PBE+D3(BJ) predicts that high quartz (SiO2) (remark: doubtful: it includes the strain energy of another functional's geometry) has a formation energy per atom of -2.82 eV per atom. Measurements on SiO2 (phase not stated) find a formation enthalpy of -910.9 kJ/mol (298.15 K, solid).
SevenNet-l3i5 (machine-learned potential) gives ordered Mo0.5W0.5 (Cmmm, no. 65) (remark: without LO-TO splitting) a highest Γ-point phonon frequency of 217 cm⁻¹.
PBE+D3(BJ) predicts that Al2S2Se (P-3m1, no. 164) (remark: without LO-TO splitting) has a highest Γ-point phonon frequency of 512 cm⁻¹.
DFT-PBE predicts that Ga3InAs2Sb2 (Cmm2, no. 35) (under biaxial strain of -1% in the (001) plane) has a ΔE vs. the undeformed cell of 1.525 meV/atom and an average of the two in-plane principal stresses (tension taken as positive) of -0.827 GPa.
DFT-PBE predicts that copper indium gallium oxide (Cu2InGaO4) (P-3m1, no. 164) (under biaxial strain of -1% in the (10-10) plane) has an average volume per atom of 12.7 Å3/atom.
PET-OMat-S (machine-learned potential) gives Ge3Sn (Fm-3m) an average volume per atom of 21.7 Å3/atom.
DFT (LDA) predicts that lithium silver sulfide (Li2Ag4S3) (P-3m1, no. 164) (remark: doubtful) has an average DOS within approximately ±0.2 eV of the Fermi level of 0.108 states/eV per atom.
DFT-PBE gives zincblende CdS (external pressure of 8 GPa) (remark: doubtful) a static dielectric constant of 8.7. Experiment gives CdS (P63mc) at ambient pressure a static permittivity of 9.1.
DFT-PBE predicts that scandium gallium nitride (Sc2GaN3) (P-3m1, no. 164) has an average volume per atom of 10.9 Å3/atom.
DFT-PBE gives K3BrI2 (P-3m1) an electron effective mass of 0.36 m_e.
r²SCAN+rVV10 gives IrPtGeSi (Pmn21, no. 31) (+2% uniaxial deformation along [010]) an average DOS within approximately ±0.2 eV of the Fermi level of 0.157 states/eV per atom.
DFT-PBEsol predicts that gold indium tin antimonide (Au3In5Sn3Sb) (Amm2, no. 38) (under biaxial strain of +0.75% in the (001) plane) has an average volume per atom of 25.7 Å3/atom.
WC predicts that zinc platinum fluoride (ZnPtF6) (R-3, no. 148) has an average volume per atom of 12.3 Å3/atom. In experiments on it, the volume is 12.37 Å³/atom (diffraction).
PET-OMat-S (machine-learned potential) predicts that indium gallium antimonide (In2GaSb3) (I-4m2, no. 119) has a Voigt–Reuss–Hill shear modulus of 19.42 GPa, an isotropic Young's modulus in the Voigt–Reuss–Hill (VRH) scheme of 49.61 GPa, a stiffness matrix element C11 of 66.49 GPa, a stiffness matrix element C12 of 15.53 GPa, a stiffness matrix element C13 of 28.95 GPa and a stiffness matrix element C33 of 54.09 GPa.
DFT-HSE06 predicts that a 2D slab of BaGeO2 has an ionisation energy of 3.55 eV.
DFT-PBEsol gives strontium hafnium selenide (SrHfSe3) (Pm-3m, no. 221) a Voigt–Reuss–Hill shear modulus of 31.19 GPa, an isotropic Young's modulus in the Voigt–Reuss–Hill (VRH) scheme of 81.28 GPa, a stiffness matrix element C11 of 136.7 GPa, a stiffness matrix element C12 of 34.75 GPa and a stiffness matrix element C44 of 22.21 GPa.
DFT-PBE predicts that HfTi3O8 (C2/m) (+1.6% uniaxial strain along [001]) (remark: doubtful) has a hole effective mass mh* harmonically averaged over directions of 3.676 m_e.
DFT-PBE predicts that ruthenium cobalt nickel silicide (RuCo2NiSi8) (P2/m, no. 10) (remark: doubtful: it includes the strain energy of another functional's geometry) has a formation energy per atom of -0.35 eV per atom.
vdW-DF-C09 gives Ag an average DOS within approximately ±0.2 eV of the Fermi level of 0.258 states/eV per atom, a mean Fermi velocity ⟨vF⟩ of 14.54 10⁵ m/s, a Voigt–Reuss–Hill shear modulus of 33.21 GPa, an isotropic Young's modulus in the Voigt–Reuss–Hill (VRH) scheme of 90.77 GPa, a stiffness matrix element C11 of 132.1 GPa and a stiffness matrix element C12 of 103.8 GPa. In experiments on it, the shear modulus is 29 GPa (polycrystal, cast block, average over directions, torsion), the Young's modulus is 82.7 GPa (293 K, isotropic aggregate), the C11 is 122 GPa (cubic, 298 K) and the C12 is 93.7 GPa (single crystal, 298 K).
DFT (LDA) gives zinc-blende TiC (F-43m) a ρ_calc of 3.951 g/cc, an average nearest-neighbor distance ⟨dNN⟩ of 2.014 Å, an a of 4.652 Å and an average of the 4 shortest interatomic distances from the Ti site of 2.014 Å. In experiments on TiC (face-centred cubic, Fm-3m), the density is 4.93 g/cm³ (298 K).
PET-MAD-S 1.6 (machine-learned potential) predicts that SiSn (Imm2) has an average volume per atom of 27.1 Å3/atom.
DFT-PBEsol predicts that CrNaP2S7 (C2, no. 5) (remark: doubtful: it includes the strain energy of another functional's geometry) has a formation energy per atom of -0.50 eV per atom.
DFT-PBE gives Ga5InPAs5 (Cm, no. 8) (under biaxial strain of -1.5% in the (010) plane) (remark: doubtful: the gap is so narrow that the bands may be inverted) an electron effective mass of 0.03 m_e.
DFT-r2SCAN gives SnSi2CGe2 (P3m1, no. 156) (-1% uniaxial deformation along [0001]) an a of 3.799 Å, a c-axis lattice parameter of 18.67 Å, a ρ_calc of 4.728 g/cc, an average nearest-neighbor distance ⟨dNN⟩ of 2.211 Å, a min. C–1NN distance of 1.889 Å and a longest C bond length in the first coordination shell of 1.895 Å.